[PET-MAD-S 1.6 (machine-learned potential)] Cu3CSe in Amm2, uniaxial [010] strain of -0.8%: volume per atom = 13 Å³ per atom
[r2SCAN+rVV10+SOC] Zn4PbTe5 in R3m: volume per atom = 31 Å³ per atom
[MACE-MPA-0 (machine-learned potential)] TiZrBa2O6 in P4/mmm, uniaxial [110] strain of +0.75%: volume per atom = 14 Å³ per atom
[SevenNet-l3i5+D3(BJ) (machine-learned potential)] InScY6N8 in C2/m: volume per atom = 14 Å³ per atom
[PET-OMat-S (machine-learned potential)] cadmium monoantimonide in P4/mmm: volume per atom = 29 Å³ per atom [experiment: CdSb (Pbca): volume = 28.46 Å³/atom (diffraction)]
[DFT (PBEsol)] Ru2ScLiO6 in I-42m: volume per atom = 11 Å³ per atom
[DFT (PBE)] wurtzite gallium(III) antimonide: volume per atom = 30 Å³ per atom
[r2SCAN meta-GGA] AlSc2P3 in P-6m2, P = 5 GPa: volume per atom = 18 Å³ per atom
[MACE-MPA-0 (machine-learned potential)] WZrSe5 in I4mm, P = 1.5 GPa: volume per atom = 40 Å³ per atom
[DFT (PBEsol)] L12 GaPt3: volume per atom = 15 Å³ per atom [experiment: GaPt3 (P4/mbm): volume = 14.76 Å³/atom (diffraction)]
[r2SCAN meta-GGA] molybdenum in Im-3m: volume per atom = 16 Å³ per atom [experiment: volume = 15.57 Å³/atom (diffraction)]
[GFN1-xTB (tight binding)] Ge3Si5 in P3m1: volume per atom = 23 Å³ per atom
[r2SCAN meta-GGA] Hg2STe in P-4m2, (001)-plane biaxial strain: +0.5%: volume per atom = 31 Å³ per atom
[DFT (PBE)] rocksalt lead monoselenide in Fm-3m: volume per atom = 30 Å³ per atom [experiment: volume = 28.45 Å³/atom (120 K, diffraction)]
[DFT (PBE)] BiTl3Se3 in R3m: volume per atom = 33 Å³ per atom
[PET-OMat-S (machine-learned potential)] tetragonal FeZr2: volume per atom = 19 Å³ per atom [experiment: volume = 19.01 Å³/atom (diffraction)]
[r2SCAN meta-GGA] Sn2Pb2TeSSe2 in P4/mmm: volume per atom = 29 Å³ per atom
[revPBE] kesterite-type copper zinc tin sulphide: volume per atom = 21 Å³ per atom [experiment: volume = 20.02 Å³/atom (293 K, diffraction)]
[DFT (PBE)] Hf2YKO6 in P4/mmm: volume per atom = 14 Å³ per atom
[DFT-LDA] BAs in P-6m2: volume per atom = 18 Å³ per atom [experiment: BAs (F-43m): volume = 13.63 Å³/atom (diffraction)]
[DFT (PBE)] Pd4SiGe3 in I4mm: volume per atom = 16 Å³ per atom
[DFT (PBEsol)] beta-trisilicon tetranitride in P6_3/m, uniaxial [0001] strain of +3%: volume per atom = 11 Å³ per atom [experiment: unstrained Si3N4 (P63/m): volume = 10.40 Å³/atom (295 K, diffraction)]
[SevenNet-l3i5 (machine-learned potential)] Bi2Mn2Ba in I4/mmm, (100)-plane biaxial strain: +3.6%: volume per atom = 30 Å³ per atom
[MACE-MPA-0 (machine-learned potential)] AlY2ScN4 in P4mm: volume per atom = 13 Å³ per atom
[PBE+D3(BJ)] WSTe in Cm, uniaxial [100] strain of -2.4%: volume per atom = 21 Å³ per atom
[PET-OMat-S (machine-learned potential)] Ga2InLuO6 in P-3m1, (0001)-plane biaxial strain: -1%: volume per atom = 12 Å³ per atom
[MACE-MPA-0 (machine-learned potential)] antifluorite Rb2S in Fm-3m, -2% biaxial strain in the (001) plane: volume per atom = 39 Å³ per atom [experiment: unstrained Rb2S (Fm-3m): volume = 37.31 Å³/atom (diffraction)]
[MACE-MPA-0 (machine-learned potential)] TaZrHf2O8 in Pmm2, (001)-plane biaxial strain: +1%: volume per atom = 11 Å³ per atom
[rigid-ion Morse (force field)] TiZrSr2O6 in P4/mmm: volume per atom = 13 Å³ per atom
[DFT (PBEsol)] Al4Sb3As in Amm2, +1.6% biaxial strain in the (001) plane: volume per atom = 28 Å³ per atom
[DFT (PBEsol)] Ti8Si5Ge3 in P2/m: volume per atom = 15 Å³ per atom
[LAK] lutetium orthoniobate in P-4m2: volume per atom = 12 Å³ per atom